Simulation summary

Q: What does PBEsol give for tetragonal PTO (space group P4mm, tetragonal)?
A: The lattice constant a is 3.875 Å, the lattice constant c is 4.191 Å, the density is 7.997 g/cm³, the mean distance to the nearest neighbour is 1.999 Å and the shortest distance from Pb to another atom is 2.509 Å.
In the lab, it shows a = 3.904, c = 4.15 Å (tetragonal perovskite, 298 K) and a density of 7.82 g/cm³ (macedonite, tetragonal perovskite).

Task: estimate the r2SCAN result for Co3NiRuSi10 (space group Imm2, orthorhombic).
Answer: lattice constant a 3.777 Å, lattice constant b 5.445 Å, lattice constant c 19.02 Å, density 5.241 g/cm³, mean distance to the nearest neighbour 2.305 Å and shortest distance from Co to its first shell of neighbours 2.288 Å

Q: What does LDA give for zirconium titanate (space group P-4m2, tetragonal)?
A: The lattice constant a is 3.452 Å, the lattice constant c is 5.072 Å, the density is 5.580 g/cm³ and the mean distance to the nearest neighbour is 1.974 Å.
As measured, ZrTiO4 (orthorhombic, Pbcn) has a density of 5.15 g/cm³ (theoretical density from unit cell).

Q: What does PBE give for N8SiTi5 (space group I-4, tetragonal)?
A: The lattice constant a is 7.036 Å, the lattice constant c is 6.974 Å, the density is 3.650 g/cm³, the mean distance to the nearest neighbour is 1.858 Å, the shortest distance from Si to its first shell of neighbours is 1.777 Å and the longest distance from Si to its first shell of neighbours is 1.777 Å.

Q: What does PBEsol give for GeSi2Sn (space group Cm, monoclinic) ((001) in-plane biaxial strain of +1%)?
A: The lattice constant a is 21.39 Å, the lattice constant b is 4.090 Å, the lattice constant c is 6.671 Å, the density is 4.226 g/cm³, the mean distance to the nearest neighbour is 2.444 Å and the shortest distance from Ge to its first shell of neighbours is 2.389 Å.

Q: What does PBE give for KGdMo2O6 (space group P4/mmm)?
A: The lattice constant a is 3.983 Å, the lattice constant c is 7.880 Å, the density is 6.433 g/cm³ and the mean distance to the nearest neighbour is 2.134 Å.

Task: estimate the LDA result for Cr3Si-type Nb3Sb.
Answer: lattice constant a 5.203 Å, density 9.445 g/cm³, mean distance to the nearest neighbour 2.678 Å, shortest distance from Nb to its first shell of neighbours 2.601 Å and longest distance from Nb to its first shell of neighbours 3.186 Å
When it is measured, a = 5.262 Å (A15) and the density is 9.126 g/cm³ (β-W).

Task: estimate the LDA result for Nb2W3C2N3 (space group Pm) (+3% biaxial strain in the (010) plane).
Answer: lattice constant a 5.174 Å, lattice constant b 2.786 Å, lattice constant c 7.901 Å, density 12.39 g/cm³, mean distance to the nearest neighbour 2.201 Å and shortest distance from N to its first shell of neighbours 2.180 Å

Task: estimate the PBE result for Al2NiZn (space group P21/m, monoclinic) ((010) in-plane biaxial strain of +1%).
Answer: lattice constant a 6.309 Å, lattice constant b 2.889 Å, lattice constant c 6.366 Å, density 5.109 g/cm³, mean distance to the nearest neighbour 2.486 Å and shortest distance from Ni to its first shell of neighbours 2.435 Å

Q: What does PBEsol give for AlAs5In4 (space group I-4m2, tetragonal)?
A: The lattice constant a is 4.249 Å, the lattice constant c is 29.96 Å, the density is 5.285 g/cm³, the mean distance to the nearest neighbour is 2.586 Å, the shortest distance from As to its first shell of neighbours is 2.496 Å and the longest distance from As to its first shell of neighbours is 2.633 Å.

Q: What does PBE+D3(BJ) give for bismuth(III) sulfide (space group Pnma, orthorhombic)?
A: The lattice constant a is 11.12 Å, the lattice constant b is 3.976 Å, the lattice constant c is 10.95 Å, the density is 7.049 g/cm³, the mean distance to the nearest neighbour is 2.687 Å and the shortest distance from Bi to its first shell of neighbours is 2.643 Å.
When it is measured, a = 11.322 Å (powder X-ray diffraction, on the paper's own axes) and the density is 6.73 g/cm³.

Q: What does r2SCAN give for a freestanding sheet of MoSe4Ta (+2% in-plane uniaxial strain perpendicular to the shortest lattice vector)?
A: The lattice constant a is 3.391 Å, the lattice constant b is 6.029 Å, the mean distance to the nearest neighbour is 2.563 Å, the height between the outermost atoms is 3.308 Å, the shortest distance from Se to its first shell of neighbours is 2.553 Å and the longest distance from Se to its first shell of neighbours is 2.609 Å.

Q: What does PBEsol give for Si8Ti7Zr (space group Amm2, orthorhombic) ((100) in-plane biaxial strain of -1.6%)?
A: The lattice constant a is 3.693 Å, the lattice constant b is 14.71 Å, the lattice constant c is 8.531 Å, the density is 4.664 g/cm³, the mean distance to the nearest neighbour is 2.591 Å and the shortest distance from Si to its first shell of neighbours is 2.534 Å.

Q: What does PBE give for Ca3InNi3 (space group Pnma, orthorhombic)?
A: The lattice constant a is 16.27 Å, the lattice constant b is 4.080 Å and the lattice constant c is 8.991 Å.

Task: estimate the PBEsol result for a sheet of Mo2ReS5Se (-2% uniaxial strain along a shortest lattice vector).
Answer: lattice constant a 3.081 Å, lattice constant b 16.73 Å, mean distance to the nearest neighbour 2.382 Å, height between the outermost atoms 3.264 Å, shortest distance from Re to its first shell of neighbours 2.349 Å and longest distance from Re to its first shell of neighbours 2.519 Å

Q: What does PBE give for Al2CoNi (space group Fm-3m, cubic)?
A: The lattice constant a is 5.758 Å, the density is 5.971 g/cm³ and the mean distance to the nearest neighbour is 2.493 Å.